First-principles data

formula & space group & case & measured & method & result \\
\hline
Ta5Ti2Ru7 & P4/mmm & +0.75% biaxial strain in the (001) plane & - & PBEsol & unit-cell parameter a 3.067 angstrom; c lattice constant 22.58 angstrom; D_calc 13.35 g/cm3; average nearest-neighbor distance ⟨dNN⟩ 2.678 angstrom; shortest Ta nearest-neighbour distance 2.665 angstrom; longest Ta bond length in the first coordination shell 3.346 angstrom \\
Li2SrTa2O7 & I4/mmm & +2.4% biaxial strain in the (001) plane & unstrained Li2SrTa2O7 (I4/mmm): a = 3.95, c = 18.2 Å (diffraction) & PBE & unit-cell parameter a 4.069 angstrom; c lattice constant 17.99 angstrom; D_calc 6.413 g/cm3; average nearest-neighbor distance ⟨dNN⟩ 2.063 angstrom; shortest Li nearest-neighbour distance 2.107 angstrom; longest Li bond length in the first coordination shell 2.107 angstrom \\
MgGdPtIn3 & Pmma & - & - & PBE+U & unit-cell parameter a 8.439 angstrom; lattice parameter b 4.331 angstrom; c lattice constant 7.478 angstrom \\
cubic SrRuO3 & Pm-3m & - & SrRuO3 (orthorhombic, Pnma): density 6.484 g/cm³ & PBE & unit-cell parameter a 3.963 angstrom; D_calc 6.315 g/cm3; average nearest-neighbor distance ⟨dNN⟩ 2.146 angstrom; shortest Sr nearest-neighbour distance 2.802 angstrom; longest Sr bond length in the first coordination shell 2.802 angstrom \\
In2SeS & P-3m1 & - & - & PBE+D3(BJ) & unit-cell parameter a 3.958 angstrom; c lattice constant 16.45 angstrom; D_calc 5.071 g/cm3; average nearest-neighbor distance ⟨dNN⟩ 2.597 angstrom \\
m-zirconium oxide & - & +1.5% [010] uniaxial strain & ZrO2 (P21/c): a = 5.151, b = 5.212, c = 5.317 Å (high-resolution neutron powder diffraction, on the paper's own axes); unstrained ZrO2 (baddeleyite, P21/c): density 5.82 g/cm³ (mineral) & PBEsol & unit-cell parameter a 5.091 angstrom; lattice parameter b 5.290 angstrom; c lattice constant 5.255 angstrom; D_calc 5.861 g/cm3; average nearest-neighbor distance ⟨dNN⟩ 2.088 angstrom; shortest Zr nearest-neighbour distance 2.056 angstrom \\
B2CoFe3 & Fmm2, #42 & +1.6% (010) biaxial strain & - & LDA & unit-cell parameter a 4.154 angstrom; lattice parameter b 6.845 angstrom; c lattice constant 7.113 angstrom; D_calc 8.148 g/cm3; average nearest-neighbor distance ⟨dNN⟩ 2.102 angstrom; shortest B nearest-neighbour distance 2.077 angstrom \\
CMoNZr & P3m1, #156 & - & - & PBE & unit-cell parameter a 3.063 angstrom; c lattice constant 5.751 angstrom; D_calc 7.577 g/cm3; average nearest-neighbor distance ⟨dNN⟩ 2.234 angstrom; shortest N nearest-neighbour distance 2.242 angstrom; longest N bond length in the first coordination shell 2.319 angstrom \\